crystal  symmetry  system  theory  remark  result  experiment
tetragonal CaCu₂P  I4̄m2, No. 119  -  r2SCAN  without LO-TO splitting  highest phonon wavenumber at q = 0 (without LO–TO splitting) 355 cm^-1  -
orthorhombic ordered Cs₀.₂₅Rb₀.₇₅CN  Fmm2, No. 42  -  HSE06  -  mean interatomic distance between cesium and its 8 nearest neighbouring atoms 3.354 Å  -
Al2AsSb  Pmm2  -  PBEsol  -  electron effective mass m* 0.22 m0  -
Sc2HfCu2  P-3m1  -  PBEsol  -  B0 90 GPa  -
rhombohedral ordered Sc₀.₆In₀.₂Ga₀.₂N  R3m, No. 160  -  r2SCAN  -  lowest zone-centre optic mode frequency (negative when imaginary) 84.87 cm^-1; 300 K lattice thermal conductivity (LTC) transverse to the c axis 8.304 W/mK  -
monoclinic WZr₃Si₃Ge  Pm, No. 6  -  PET-OMat-S (machine-learned potential)  -  Voigt–Reuss–Hill shear modulus 79.07 GPa; E_VRH 200.1 GPa; polycrystalline Poisson's ratio ν (Hill average) 0.265; longitudinal wave velocity of the polycrystalline aggregate 5.763 km/s; transverse elastic wave velocity in the polycrystal 3.257 km/s; elastic-constant Debye temperature TD 418.5 K  -
tetragonal ordered AuBr₀.₅I₀.₅  P4̄2₁m, No. 113  at 0.5 GPa  DSH  -  theoretical electronic band gap 2.98 eV  -
rhombohedral AlSiP  R3m, No. 160  +2.25% (112̄0) biaxial strain, out-of-plane dimension fixed  HSE06  -  theoretical minimum vertical band gap 2.455 eV  -
CdI2-type SiS₂  -  -  r2SCAN+D3(BJ)  -  mean atomic volume 18.0 Å3/atom  SiS2 (I-42d): volume = 21.34 Å³/atom (diffraction)
trigonal HfZr₂C₃  P3m1, No. 156  (0001)-plane biaxial strain: -1.6%  PBEsol  -  mean atomic volume 15.6 Å3/atom  -
Ge3Si5  P-4m2  -  GFN1-xTB (tight binding)  -  theoretical electronic band gap 0.22 eV  -
Ni2In  Fd-3m  on the lattice of Cu2In  PET-OMat-S (machine-learned potential)  without LO-TO splitting  highest phonon wavenumber at q = 0 (without LO–TO splitting) 265 cm^-1  -
tetragonal Ag₂ZnHfTe₄  I4̄, No. 82  -  r2SCAN  -  lowest zone-centre optic mode frequency (negative when imaginary) 29.23 cm^-1  -
NaCuSe  Cmcm  at 6 GPa  r2SCAN  -  lowest zone-centre optic mode frequency (negative when imaginary) 52.68 cm^-1; average high-frequency dielectric constant 6.602; n∞ (orientational average) 2.569  -
rhombohedral SrMgTe₂  R3̄m, No. 166  -  r2SCAN  -  enthalpy of formation -1.47 eV per atom  -
trigonal LaY₂LuO₆  P3m1, No. 156  (0001)-plane biaxial strain: -0.5%  PBEsol  -  lowest zone-centre optic mode frequency (negative when imaginary) 67.49 cm^-1; average high-frequency dielectric constant 4.663; n∞ (orientational average) 2.159; birefringence (ne − no) -0.036  -
tetragonal La₃AuZn₂  P4/mmm, No. 123  -  PET-OMAD-S (machine-learned potential)  doubtful: it relaxed to a cell whose proportions differ from the given one's by over 8%  mean atomic volume 25.1 Å3/atom  -
Zr5Ru3  P4/mmm  -  MACE-MPA-0 (machine-learned potential)  -  Voigt–Reuss–Hill shear modulus 57.85 GPa; E_VRH 155.3 GPa; elastic stiffness c11 275.8 GPa; elastic stiffness c12 105.6 GPa; elastic stiffness c13 114.1 GPa; elastic stiffness c33 257.6 GPa  -
orthorhombic AuAlS₂  Ibam, No. 72  -  HSE06+D3(BJ)  -  electron effective mass m* 0.32 m0  -
Gd3RbK2S6  C2/m  -  v2-sregTM  -  reciprocal of the direction-averaged inverse hole effective mass 0.530 m0; maximum site-projected spin moment 6.795 μ_B  -
tetragonal Nb₂Pd  P4/nmm, No. 129  at 2 GPa  HSE12s  -  lowest zone-centre optic mode frequency (negative when imaginary) 72.63 cm^-1  -
Pb4Hg2SnTe7  R3m  -  HISS  doubtful: so small a gap may close between the k-points  theoretical electronic band gap 0.02 eV  -
tetragonal Ag₃CuCl₄  I4̄2m, No. 121  (100)-plane biaxial strain: +2.4%  GFN1-xTB (tight binding)  -  lowest zone-centre optic mode frequency (negative when imaginary) 43.34 cm^-1  -
triclinic TlIn₃H₄Te₄  P1, No. 1  -  HISS  -  theoretical electronic band gap 1.70 eV  -